DFT results

| Formula | Space group | Case | Functional | Atomic volume [Å3/atom] | observed |
|---|---|---|---|---|---|
| TiS2 | P-3m1 | - | LDA | 17 | volume = 19.14 Å³/atom (diffraction) |
| BaBi₄Hf₂Pd₄Sr | R3m, No. 160 | - | PET-OMat-S (machine-learned potential) | 27 | - |
| ordered ZnS₀.₆₂₅Se₀.₃₇₅ | P3m1, No. 156 | - | Stillinger-Weber (force field) | 21 | - |
| ordered Mg₀.₅Zn₀.₅O | R3̄m, No. 166 | uniaxial strain ε = -2% along [0001] | PET-OMAD-S (machine-learned potential) | 9 | - |
| corundum (Al₂O₃) | - | - | PBEsol | 9 | volume = 8.47 Å³/atom (diffraction) |
| Ag5CuSn2 | Pmm2 | -3% biaxial strain in the (001) plane | PBEsol | 17 | - |
| RhRu | R3̄m, No. 166 | (112̄0) biaxial strain, ε = -1.5% | PBE | 14 | - |
| GeNa₄O₆Si | Cm, No. 8 | under an applied pressure of 9 GPa | PET-OMat-S (machine-learned potential) | 12 | - |
| CdPbSeTe | R3m, No. 160 | - | PET-MAD-S 1.6 (machine-learned potential) | 29 | - |
| AsIn₄N₃ | Amm2, No. 38 | (010) biaxial strain, ε = -1% | PET-OMAD-S (machine-learned potential) | 18 | - |
| GeKLaO₄ | P4/nmm, No. 129 | - | MACE-MPA-0 (machine-learned potential) | 14 | - |
| GePb | F4̄3m, No. 216 | - | PW91 | 34 | - |
| SnGeSe4 | P-3m1 | +1% biaxial strain in the (0001) plane | r2SCAN+D3(BJ) | 25 | - |
| Al₆TaW | P6̄m2, No. 187 | - | EAM (force field) | 17 | - |
| HgMg₃S₂Se₂ | Cm, No. 8 | - | r2SCAN | 25 | - |
| AgMgNiY₂ | Cmmm, No. 65 | - | PBEsol | 21 | - |
| SiGe | P63/mmc | - | PBE | 18 | - |
| PtSiZr | F4̄3m, No. 216 | (001) biaxial strain, ε = -1.5% | PBE | 19 | unstrained PtSiZr (Pnma): volume = 16.17 Å³/atom (295 K, diffraction) |
| AlCu₂GaTe₄ | I4̄, No. 82 | uniaxial strain ε = -1.2% along [100] | PBE | 28 | - |
| rhombohedral BaTiO3 | R3m | - | PBE | 13 | volume = 12.84 Å³/atom (diffraction) |
| Al₂S₃ | P3̄m1, No. 164 | - | PBE+D3(BJ) | 18 | - |
| Fe₂Mo₂NbSc | Imm2, No. 44 | uniaxial strain ε = -1% along [010] | SevenNet-l3i5 (machine-learned potential) | 16 | - |
| Hg₄SSeTe₂ | P4/mmm, No. 123 | - | SevenNet-l3i5 (machine-learned potential) | 26 | - |
| Cr₂F₅ | C2/c, No. 15 | - | PBEsol | 12 | volume = 12.85 Å³/atom (diffraction) |